HSEsol, of the electrons alone, at long wavelengths run on LiAlTiO4 (space group Imma) finished: index of refraction (n) = 1.918, birefringence magnitude = 0.278
HSE06, on the structure from r²SCAN+U, of the electrons alone, at long wavelengths run on Bi3Fe2GaO9 (space group Cc) finished: index of refraction (n) = 2.438, birefringence magnitude = 0.109
PBEsol+U, of the electrons alone, at long wavelengths run on Mn2TiO6 (space group P1) finished: index of refraction (n) = 2.898, birefringence magnitude = 0.551
r²SCAN, of the electrons alone, at long wavelengths run on monoclinic TiZr₁₅Zn₁₆N₃₂ (space group Pm) finished: index of refraction (n) = 2.590, birefringence magnitude = 0.105
r²SCAN, of the electrons alone, at long wavelengths run on monoclinic Ti₈NiSr₁₈O₃₆ (space group C2/m) finished: index of refraction (n) = 2.192, birefringence magnitude = 0.097
r²SCAN, of the electrons alone, at long wavelengths run on Zn2Si5O12 (space group P212121) finished: index of refraction (n) = 1.573, birefringence magnitude = 0.016
HSE06, on the structure from r²SCAN+U, of the electrons alone, at long wavelengths run on tetragonal Nb₂NiO₆ (space group P4₂/mnm) finished: index of refraction (n) = 2.342, birefringence magnitude = 0.109
r²SCAN, of the electrons alone, at long wavelengths run on MgGa6Al5Nb3O24 (space group Cm) finished: index of refraction (n) = 2.038, birefringence magnitude = 0.452
PBEsol+U, on the structure from r²SCAN+U, of the electrons alone, at long wavelengths run on orthorhombic CuBa₂O₃ (space group Immm) finished: index of refraction (n) = 2.864, birefringence magnitude = 1.727
r²SCAN, of the electrons alone, at long wavelengths run on cubic Si₂₈B₄C₃₁ (space group P4̄3m) finished: index of refraction (n) = 2.552, birefringence magnitude = 0.000
HSE06, on the structure from r²SCAN+U+rVV10, of the electrons alone, at long wavelengths run on monoclinic CuBF₅ (space group P2₁/c) finished: index of refraction (n) = 1.416, birefringence magnitude = 0.048
r²SCAN, of the electrons alone, at long wavelengths run on orthorhombic Mg₃Cs₄Br₄Cl₆ (space group Cmce) finished: index of refraction (n) = 1.631, birefringence magnitude = 0.009
r²SCAN0, of the electrons alone, at long wavelengths run on monoclinic Re₂Rb₄O₉ (space group P2₁) finished: index of refraction (n) = 1.572, birefringence magnitude = 0.034
PBEsol+U, of the electrons alone, at long wavelengths run on CuVMoO6 (space group C2) finished: index of refraction (n) = 3.234, birefringence magnitude = 0.812
HSE06+D3, of the electrons alone, at long wavelengths run on hexagonal WS₂ (space group P6₃/mmc) finished: index of refraction (n) = 3.298, birefringence magnitude = 1.116 [observed: refractive index = 2.44 (layered, uniaxial, at 1550 nm, along c, spectroscopic ellipsometry), size of the birefringence = 1.31 (roughly, optically negative, for light of 1,550 nm, by spectroscopic ellipsometry, on exfoliated multilayer flakes)]
HSE06, on the structure from r²SCAN+U, of the electrons alone, at long wavelengths run on trirutile VTa₂O₆ finished: index of refraction (n) = 2.356, birefringence magnitude = 0.227
HSE06, on the structure from r²SCAN+U, of the electrons alone, at long wavelengths run on monoclinic NbFeO₄ (space group P2₁/c) finished: index of refraction (n) = 2.408, birefringence magnitude = 0.147
HSE06, of the electrons alone, at long wavelengths run on triclinic Sn₅Cs₂Si₃B₁₆N₁₆F₂₄ (space group P1) finished: index of refraction (n) = 1.557, birefringence magnitude = 0.230
PBE0, of the electrons alone, at long wavelengths run on triclinic Ba₇SrCaSi₁₂O₁₅C₆N₂₀ (space group P1) finished: index of refraction (n) = 1.731, birefringence magnitude = 0.162
HSE06+D3, of the electrons alone, at long wavelengths run on ZnGa4Se5 (space group P-3m1) finished: index of refraction (n) = 2.601, birefringence magnitude = 0.227
r²SCAN+U, of the electrons alone, at long wavelengths run on monoclinic VNbO₅ (space group P2₁/c) finished: index of refraction (n) = 2.207, birefringence magnitude = 0.055
HSE06, of the electrons alone, at long wavelengths run on monoclinic GeB₂As₄O₁₁ (space group C2) finished: index of refraction (n) = 1.428, birefringence magnitude = 0.136
HSE06, on the structure from r²SCAN, of the electrons alone, at long wavelengths run on monoclinic RuTiYO₆ (space group C2/m) finished: index of refraction (n) = 2.322, birefringence magnitude = 0.422
HSE06+D3, of the electrons alone, at long wavelengths run on SrBi2O4 (space group R-3m) finished: index of refraction (n) = 2.075, birefringence magnitude = 0.206
HSE06, on the structure from r²SCAN, of the electrons alone, at long wavelengths run on monoclinic VTaNiO₆ (space group C2/m) finished: index of refraction (n) = 2.300, birefringence magnitude = 0.226
r²SCANh, of the electrons alone, at long wavelengths run on orthorhombic MoTiZnO₆ (space group P2₁2₁2) finished: index of refraction (n) = 2.282, birefringence magnitude = 0.099
r²SCANh, of the electrons alone, at long wavelengths run on rhombohedral Ta₇ZrHgAg₇O₂₄ (space group R3) finished: index of refraction (n) = 2.314, birefringence magnitude = 0.035
r²SCAN, of the electrons alone, at long wavelengths run on orthorhombic Ti₃Y₂O₉ (space group Pnma) finished: index of refraction (n) = 2.348, birefringence magnitude = 0.105
HSE06, on the structure from r²SCAN+U, of the electrons alone, at long wavelengths run on tetragonal FeB₂O₄ (space group I4̄2d) finished: index of refraction (n) = 1.737, birefringence magnitude = 0.020
HSE06, on the structure from r²SCAN+U, of the electrons alone, at long wavelengths run on CaGdTiMoO6 (space group P21) finished: index of refraction (n) = 2.375, birefringence magnitude = 0.202
HSE06, on the structure from r²SCAN+rVV10, of the electrons alone, at long wavelengths run on monoclinic La₆O₁₆ (space group C2/m) finished: index of refraction (n) = 2.534, birefringence magnitude = 1.349
HSE06, on the structure from r²SCAN+U, of the electrons alone, at long wavelengths run on triclinic VFeO₄ (space group P1̄) finished: index of refraction (n) = 2.629, birefringence magnitude = 0.309